First-principles data

NaKCl2 (space group P-3m1)
functional: rev-vdW-DF2
calculated electronic band gap: 4.9 eV

GaTe, 2D sheet, under an in-plane biaxial strain of +2.4%
functional: HSE06
remark: doubtful: the step to a band edge, which was taken from another method's bands, may not hold here
calculated electronic band gap: 1.8 eV

MoSeS (space group P-3m1), +1.6% biaxial strain in the (0001) plane
functional: LDA
calculated electronic band gap: 0.3 eV
measured: MoSeS (P3m1): band gap = 1.96 eV (film, 1 layer, 13 K, scanning tunnelling spectroscopy)

Co4RuSi10 (space group C2/m), pressurized to 8 GPa
functional: PBEsol
calculated electronic band gap: 0.0 eV

Li4TiO4 (space group Cmcm), +1% uniaxial strain along [001]
functional: GLLB-SC
calculated electronic band gap: 7.2 eV

Nb2TaPO10 (space group Pm)
functional: r2SCAN
calculated electronic band gap: 1.8 eV

In4Ga2P3As3 (space group Cm), +5.4% shear strain between [001] and [010]
functional: HSE06+D3(BJ)
calculated electronic band gap: 0.9 eV

CaB6 (space group Pm-3m)
functional: PBEsol
calculated electronic band gap: 0.0 eV
measured: band gap = 1.15 eV (cubic hexaboride, single crystal, ARPES combined with RIXS and x-ray absorption)

Zn3GeO4 (space group R3m), (0001)-plane biaxial strain: +1%
functional: LAK
calculated electronic band gap: 0.9 eV

Al2AsSb (space group C222)
functional: HSE06@PBE
calculated electronic band gap: 1.7 eV

Mo2SSe3 (space group P-6m2), -1.5% biaxial strain in the (0001) plane
functional: HSE06@PBE
calculated electronic band gap: 0.9 eV

type-VIII clathrate Si, uniaxial strain ∥ [001]: +2.4%
functional: PBE
calculated electronic band gap: 1.2 eV
measured: unstrained Si (diamond, Fd-3m): band gap = 1.11 eV (298 K)

Zr2HfGeO8 (space group P-4m2), pressurized to 10 GPa
functional: HSE06@PBE
calculated electronic band gap: 2.5 eV

wurtzite BN
functional: PBEsol
calculated electronic band gap: 5.0 eV
measured: BN (hexagonal layered, P63/mmc): band gap = 6.08 eV (two-photon excitation spectroscopy)

layered perovskite MoSr2O4
functional: RPBE
calculated electronic band gap: 0.0 eV
measured: band gap = 0 eV (a metal, no gap)

HgZnS2 (space group P3m1)
functional: B3LYP
calculated electronic band gap: 1.7 eV

ZrHfSiGeO8 (space group Imm2)
functional: PBE
calculated electronic band gap: 1.4 eV

GeSb2SeTe3, 2D sheet, uniaxial strain of +0.5% parallel to the shortest primitive vector
functional: HSE06
remark: doubtful: the k-points may have missed a band edge, or a crossing of bands
calculated electronic band gap: 0.4 eV

TiSi2O6 (space group C2), uniaxial strain ∥ [010]: -1%
functional: r2SCAN
calculated electronic band gap: 4.8 eV

ZrS2, sheet
functional: HSE06
calculated electronic band gap: 2.0 eV

ZnPbS2 (space group R-3m)
functional: AM05
remark: doubtful: so small a gap may close between the k-points
calculated electronic band gap: 0.0 eV

RuPt2Te6 (space group C2/m)
functional: r2SCAN
calculated electronic band gap: 0.0 eV

MoSeTe (space group P-3m1)
functional: HSE06
calculated electronic band gap: 0.9 eV

Ag5PS4I2 (space group Amm2)
functional: HSE06@PBE
calculated electronic band gap: 2.1 eV